formula & space group & system & theory & remark & result & measured \\
\hline
VSnS₃Se & P3m1 & shear strain of +2.4% between the [112̄0] and [11̄00] directions & PBE+D3(BJ) & - & magnetic moment per atom 0.17 μB per atom & - \\
LuAP & R3c & - & HSE06@PBE & - & calculated bandgap energy 6.98 eV & - \\
Sn2AuIn & Fm-3m & - & GGA-PBEsol & doubtful & electronic DOS in a window of about ±0.2 eV centered on the Fermi energy 0.422 states/eV per atom; ⟨v_F⟩ 7.483 10⁵ m/s & - \\
Ti₂HfCN₂ & I4/mmm & - & GGA-PBE & - & electronic DOS in a window of about ±0.2 eV centered on the Fermi energy 0.367 states/eV per atom & - \\
cesium hexaiodostannate & Fm3̄m & - & r²SCAN & - & K_0 10 GPa & - \\
ordered Cd₀.₅Zn₀.₅SnSb₂ & Ama2 & - & MACE-MPA-0 (machine-learned potential) & - & V/N 34.2 Å³/atom & - \\
TiPtS₄ & P2/m & - & PBE+rVV10L & - & heat of formation -0.81 eV atom⁻¹ & - \\
ordered Mg₀.₅Zn₀.₅O & P3m1 & under uniaxial strain of -1.6% in the [0001] direction & DFT-LDA & - & V/N 11.5 Å³/atom & - \\
TiNbAlC & P3̄m1 & biaxially strained by +0.75% in the (0001) plane & GGA-PBEsol & - & calculated bandgap energy 0.00 eV & - \\
W5S6Se4 & Cm & - & GFN1-xTB (tight binding) & - & hole effective mass m_h* harmonically averaged over directions 0.638 mₑ; Hill-averaged shear modulus G_H 42.11 GPa; VRH-averaged elastic modulus E 102.5 GPa; ν (Hill average) 0.217 & - \\
Nb₂CN & C2/m & uniaxially strained by +4.5% along [100], zero transverse strain & r²SCAN & - & average nearest-neighbor distance ⟨d_NN⟩ 2.193 Å; shortest N–X distance (X in the first shell) 2.163 Å; largest N–ligand distance in the first coordination shell 2.462 Å & - \\
sellaite (magnesium fluoride) & - & under uniaxial strain of +1.6% in the [110] direction & vdW-DF-C09 & - & hole effective mass m_h* harmonically averaged over directions 3.073 mₑ; strain energy E_s 1.661 meV atom⁻¹; uniaxial stress (+ tensile, − compressive) 2.901 GPa & - \\
rock-salt MgS & Fm-3m & - & GGA-PBEsol & - & C44 54.35 GPa; ν (Hill average) 0.217; polycrystalline longitudinal sound velocity 7.524 km/s; transverse acoustic velocity v_T in polycrystalline form 4.524 km/s; elastic Debye temperature θ_D 575.4 K & - \\
CaMg₄Nd & F4̄3m & - & GGA-PBEsol & not the ground state & heat of formation -0.09 eV atom⁻¹ & - \\
RuCo₄Si₁₀ & C2/m & uniaxially strained by +1.5% along [010], zero transverse strain & GGA-PBE & - & average nearest-neighbor distance ⟨d_NN⟩ 2.313 Å; shortest Co–X distance (X in the first shell) 2.281 Å; largest Co–ligand distance in the first coordination shell 2.406 Å & - \\
SnPbSi₆ & R3m & - & GFN1-xTB (tight binding) & - & Hill-averaged shear modulus G_H 18.46 GPa; VRH-averaged elastic modulus E 48.85 GPa; C11 94.25 GPa; C12 43.00 GPa; C13 19.95 GPa; C33 70.63 GPa & - \\
Mg₂ZnO₃ & I4/mmm & biaxially strained by -1.6% in the (001) plane & GGA-PBEsol & - & lowest zone-center optical phonon frequency (negative if imaginary) 164.8 cm-1; direction-averaged optical dielectric constant 3.805; direction-averaged n(0) 1.951; refractive index difference n_e − n_o -0.009 & - \\
PZO & Amm2 & biaxially strained by +0.8% in the (010) plane & DFT-LDA & - & hole effective mass m_h* harmonically averaged over directions 0.562 mₑ; strain energy E_s 1.272 meV atom⁻¹; avg. in-plane stress (+ = tension) 1.792 GPa & - \\
ordered Sn₀.₅Si₀.₅O₂ & P2₁ & - & GGA-PBE & - & conduction-band effective mass 0.62 mₑ & - \\
Co₄Ni₃Cu & Pmmm & - & EAM (force field) & - & Hill-averaged shear modulus G_H 71.29 GPa; VRH-averaged elastic modulus E 188.2 GPa & - \\
tungsten disulfide & P6₃/mmc & constrained to the WSe₂ lattice & rVV10 & - & average nearest-neighbor distance ⟨d_NN⟩ 2.476 Å; mean distance between the sulfur site and the 3 closest atoms 2.476 Å & - \\
scandium aluminate & R3m & - & GGA-PBE & - & conduction-band effective mass 1.61 mₑ & - \\
Hf3Zr2C5 & R-3m & -1% uniaxial strain along [0001] & PET-OMat-S (machine-learned potential) & - & V/N 12.7 Å³/atom & - \\
γ-TiCu & P4/nmm & at 3 GPa & EAM (force field) & - & V/N 14.5 Å³/atom & TiCu (P4/nmm) at ambient pressure: volume = 14.22 Å³/atom (diffraction) \\